tetragonal CdBeTe2 (space group #122) | r2SCAN+rVV10 | V/N: 28 Å3/atom
Sc3P2S (space group P63/mmc) | r2SCAN | V/N: 19 Å3/atom
tetragonal Pt2VO6 (space group #136) | r2SCAN+U | V/N: 11 Å3/atom
tetragonal Li2Be5P4 (space group #111) | r2SCAN+rVV10 | V/N: 13 Å3/atom
hexagonal Mg3InB4 (space group #187) | r2SCAN | V/N: 13 Å3/atom
VN (space group P63/mmc) | r2SCAN | V/N: 9 Å3/atom [experiment: VN (Fm-3m): volume = 8.79 Å³/atom (diffraction)]
Cs4Hg3Zn3Ge2Se12 (space group C2) | r2SCAN | V/N: 31 Å3/atom
orthorhombic Zr5Pt2Pb (space group #63) | r2SCAN | V/N: 21 Å3/atom